Simulation summary

formula & symmetry & system & functional & remark & electron work function [eV] & experimental value \\
\hline
3C-Ag(001) surface & - & 12.4 Å thin film & DFT-LDA & - & 4.68 & work function = 4.64 eV (fcc, single crystal, (001) face) \\
HfN & P63/mmc & (10-10) surface, 5.4 Å film & GGA-PBEsol & - & 3.87 & HfN (Fm-3m): work function = 3.7 eV \\
cubic CrTe(001) surface & Fm$\bar{3}$m & 8.6 Å thin film & GGA-PBE & - & 3.88 & - \\
tetragonal Co$_{2}$LaAs$_{2}$(101) surface & I4/mmm & 11.4 Å thin film & rSCAN & doubtful & 4.57 & - \\
tetragonal HfTi$_{2}$CN$_{2}$(110) surface & I4/mmm & 4.4 Å thin film & GGA-PBE & - & 2.75 & - \\
hexagonal AlAg(11$\bar{2}$0) surface & P$\bar{6}$m2 & 7.3 Å thin film & GGA-PBE & - & 4.22 & - \\
tetragonal Hf$_{4}$N$_{3}$(100) surface & I4/mmm & 11.2 Å thin film & r²SCAN & - & 2.78 & - \\
Sn2TeS2Se & Cm & sheet, 1 layer & r2SCAN+rVV10 & doubtful & 5.46 & - \\
InSb & - & film with its surfaces parallel to the (010) planes, roughly 9 angstroms thick & GGA-PBE & - & 4.25 & - \\
Au2Al & - & (110) film, about 9 Å thick & DFT-LDA & - & 5.00 & - \\
HfTaSe4 & P2/m & sheet, 2 layers & r2SCAN+D3(BJ)-ATM & - & 4.90 & - \\
2H-TaS$_{2}$ & P6$_{3}$/mmc & two-dimensional crystal, thickness of 2 layers & GGA-PBE & - & 5.97 & TaS2 (P63/mmc): work function = 5.6 eV \\
Ba & Fm-3m & (111) surface, 10.7 Å film & r²SCAN & - & 2.32 & Ba (Im-3m): work function = 2.52 eV (thermionic) \\
cubic K(110) surface & Im$\bar{3}$m & 14.9 Å thin film & WC & - & 2.37 & work function = 2.39 eV (single crystal, (110) face) \\
SnAg$_{3}$ & - & film with its surfaces parallel to the (100) planes, about 7 Å thick, with gold in place of the outermost silver & WC & - & 4.72 & - \\
TiO & - & (10-11) film, about 7 Å thick, with N for the outermost O & GGA-PBEsol & - & 3.78 & - \\
orthorhombic AuPd$_{2}$Mn$_{3}$(010) surface & Cmmm & 6.0 Å thin film & GGA-PBE & - & 4.18 & - \\
BiSbSTe$_{2}$ & - & neutral Sb antisite on the Te site (next to 1 Bi and 2 Sb) in a sheet, supercell of 20 atoms & optB88-vdW & doubtful & 5.41 & - \\
PbBi & Fm-3m & (001) surface, 16.0 Å film & GGA-PBEsol & - & 4.28 & - \\
rock-salt TiN(001) surface & Fm$\bar{3}$m & 8.4 Å thin film & r²SCAN & - & 2.61 & TiN (Fm-3m): work function = 4.5 eV \\
HfZrN2 & C2/m & (010) surface, 6.4 Å film & GGA-PBEsol & - & 3.27 & - \\
orthorhombic VHfN$_{2}$(001) surface & Pmmn & 15.3 Å thin film & GGA-PBE & - & 3.66 & - \\
tetragonal MoWGeSi$_{3}$(110) surface & P4mm & 9.2 Å thin film & PW91 & - & 4.19 & - \\
WMo & Cmmm & (100) surface, 7.9 Å film & GGA-PBEsol & - & 4.17 & - \\
orthorhombic Mo$_{2}$NbTi(010) surface & Imm2 & 4.4 Å thin film & GGA-PBE & - & 4.35 & - \\
MoTaS$_{4}$ & - & two-dimensional crystal & GGA-PBE & - & 5.95 & - \\
NbTa & - & film with its surfaces parallel to the (010) planes, t$_{film}$ ≈ 14 Å, surface ∥ parent {110}_cubic & SCAN & - & 4.72 & - \\
hexagonal MoPI & P6$_{3}$mc & two-dimensional crystal, thickness of 3 layers & PBE+D3(BJ) & doubtful & 5.20 & - \\
B2 AgMg(110) surface & Pm$\bar{3}$m & 13.9 Å thin film & PBEsol+D3 & - & 4.13 & - \\
orthorhombic InPd$_{2}$Sb(100) surface & Pmn2$_{1}$ & 7.9 Å thin film & GGA-PBE & - & 4.30 & - \\
MoTaN$_{2}$ & - & film with its surfaces parallel to the (10$\bar{1}$0) planes, about 8 Å thick, with arsenic in place of the outermost nitrogen & GGA-PBE & - & 4.79 & - \\
cubic Cr$_{3}$Te(110) surface & Fm$\bar{3}$m & 8.3 Å thin film & DFT-LDA & - & 4.32 & - \\